First-principles data

NaH2I [P2_1/m] by N12 (remark: doubtful) → directional harmonic mean hole mass ⟨1/mh*⟩⁻¹ 1.299 m₀
BaSeP2O8 [C2/m] by HSE06 (remark: doubtful) → directional harmonic mean hole mass ⟨1/mh*⟩⁻¹ 2.679 m₀
ordered MoS0.5SeTe0.5 [Cm], two-dimensional structure, 3-layer slab by HISS (remark: doubtful) → directional harmonic mean hole mass ⟨1/mh*⟩⁻¹ 1.240 m₀
Ca2AgAu3Ge2S8 [P2] by BLYP → directional harmonic mean hole mass ⟨1/mh*⟩⁻¹ 0.567 m₀
Rb2CuAuI4Br2 [Fmmm] by GGA-PBEsol → directional harmonic mean hole mass ⟨1/mh*⟩⁻¹ 0.214 m₀
Bi2OS2 [C2/m] by HISS+SOC (remark: doubtful) → directional harmonic mean hole mass ⟨1/mh*⟩⁻¹ 0.760 m₀
InGa4BP6 [Cm] by r²SCAN → directional harmonic mean hole mass ⟨1/mh*⟩⁻¹ 0.236 m₀
PbCuF4 [C2/m] by GGA-PBEsol (remark: doubtful) → directional harmonic mean hole mass ⟨1/mh*⟩⁻¹ 1.948 m₀
Ba2Ag2Cu2SeS3 [Cm] by r²SCAN → directional harmonic mean hole mass ⟨1/mh*⟩⁻¹ 0.674 m₀
AgSCO3F3 [R-3], two-dimensional structure, 1 monolayer by PBEsol+D3(BJ) → directional harmonic mean hole mass ⟨1/mh*⟩⁻¹ 1.609 m₀
ordered CdTe0.125Se0.5S0.375 [Cm] by GGA-PBEsol → directional harmonic mean hole mass ⟨1/mh*⟩⁻¹ 0.201 m₀, enthalpy of mixing ΔH_mix from the Pmc21 end members Cd2SeS and Cd2TeSe 10.72 meV per atom
Fr2HCl [R-3m] by r²SCAN+SOC (remark: doubtful) → directional harmonic mean hole mass ⟨1/mh*⟩⁻¹ 3.499 m₀
Cs5AuAs2 [R-3m] by r²SCAN → directional harmonic mean hole mass ⟨1/mh*⟩⁻¹ 0.774 m₀, modulus of rigidity (Hill average) 6.15 GPa, E_Hill 16.48 GPa, elastic modulus C11 29.66 GPa, elastic modulus C12 15.26 GPa, elastic modulus C13 6.14 GPa
LaSbO4 [C2/c] by TM (remark: doubtful) → directional harmonic mean hole mass ⟨1/mh*⟩⁻¹ 2.010 m₀
MgCdTi2N4 [Pc] by r²SCAN → directional harmonic mean hole mass ⟨1/mh*⟩⁻¹ 1.037 m₀
Y2O3 [C2/m] by GGA-PBEsol → directional harmonic mean hole mass ⟨1/mh*⟩⁻¹ 0.876 m₀, modulus of rigidity (Hill average) 51.34 GPa, E_Hill 138.3 GPa, ν_VRH 0.347, vL (polycrystal) 6.230 km s⁻¹, vt (polycrystal) 3.012 km s⁻¹ [experimental value: Y2O3 (Ia-3): shear modulus = 67 GPa, Young's modulus = 170 GPa (ceramic), Poisson's ratio = 0.299 (polycrystal, 99.7% dense, ultrasonic), longitudinal speed of sound = 6.88 km/s (at room temperature, by a pulse-echo method, on a polycrystal); Y2O3 (cubic, Ia-3): transverse speed of sound = 3.609 km/s (polycrystal, 298 K, resonance)]
CaSn2Br6 [C2/m], two-dimensional structure, 3-layer slab by HSE06 (remark: doubtful) → directional harmonic mean hole mass ⟨1/mh*⟩⁻¹ 1.379 m₀
W2Mo3S9Se [Cm] by TASK → directional harmonic mean hole mass ⟨1/mh*⟩⁻¹ 0.682 m₀
GeC [P42/mnm] by r²SCAN → directional harmonic mean hole mass ⟨1/mh*⟩⁻¹ 0.558 m₀, modulus of rigidity (Hill average) 129.6 GPa, E_Hill 311.3 GPa, elastic modulus C12 101.3 GPa, elastic modulus C13 72.52 GPa, elastic modulus C33 437.1 GPa
MgHgPbSiP4 [I-4] by LDA → directional harmonic mean hole mass ⟨1/mh*⟩⁻¹ 0.237 m₀, modulus of rigidity (Hill average) 29.52 GPa, E_Hill 77.97 GPa, elastic modulus C11 96.21 GPa, elastic modulus C12 60.46 GPa, elastic modulus C13 59.09 GPa
Hg2AlGa3Se4 [Cm] by GGA-PBEsol → directional harmonic mean hole mass ⟨1/mh*⟩⁻¹ 0.385 m₀, modulus of rigidity (Hill average) 9.82 GPa, E_Hill 25.29 GPa, maximum zone-centre vibrational frequency of the computational cell 397.0 cm-1, enthalpy of mixing ΔH_mix from the C2/m end members HgGa2Se2 and HgAl2Se2 -5.441 meV per atom, ν_VRH 0.288
Be3Zn3Si5GeAs12 [P1] by GGA-PBEsol → directional harmonic mean hole mass ⟨1/mh*⟩⁻¹ 0.201 m₀, enthalpy of mixing ΔH_mix from the C2 end members BeZnSi2As4 and BeZnGe2As4 -0.189 meV per atom
ordered K0.5Rb0.5LiTe [P4mm] by LDA (remark: doubtful) → directional harmonic mean hole mass ⟨1/mh*⟩⁻¹ 0.706 m₀
BaBi2O4 [R-3m], two-dimensional structure, 3-layer slab by r²SCAN+rVV10 → directional harmonic mean hole mass ⟨1/mh*⟩⁻¹ 0.804 m₀
ordered Ga0.2Al0.8P0.8As0.2 [Imm2] by r²SCAN → directional harmonic mean hole mass ⟨1/mh*⟩⁻¹ 0.387 m₀
Cs2CaICl3 [Immm] by GGA-PBEsol (remark: doubtful) → directional harmonic mean hole mass ⟨1/mh*⟩⁻¹ 1.703 m₀
Ag2HgGeS4 [I-4] by PBEsol+D3(BJ) (remark: doubtful) → directional harmonic mean hole mass ⟨1/mh*⟩⁻¹ 0.962 m₀
Cs3Rb2AuBi2 [R-3m] by BEEF-vdW (remark: doubtful) → directional harmonic mean hole mass ⟨1/mh*⟩⁻¹ 1.098 m₀
ordered Ba1.5Ca0.5AuO2Cl [Pm] by r²SCAN (remark: doubtful) → directional harmonic mean hole mass ⟨1/mh*⟩⁻¹ 4.542 m₀
Rb2TeCl4I2 [I4/m] by r²SCAN → directional harmonic mean hole mass ⟨1/mh*⟩⁻¹ 1.380 m₀, modulus of rigidity (Hill average) 4.68 GPa, E_Hill 12.06 GPa, elastic modulus C11 16.11 GPa, elastic modulus C12 3.77 GPa, elastic modulus C13 7.43 GPa
SiBiTe3 [P-31m] by r²SCAN+D3(BJ) → directional harmonic mean hole mass ⟨1/mh*⟩⁻¹ 0.662 m₀
ordered Mg0.2Cd0.2Hg0.6Te [Imm2] by r²SCAN → directional harmonic mean hole mass ⟨1/mh*⟩⁻¹ 0.108 m₀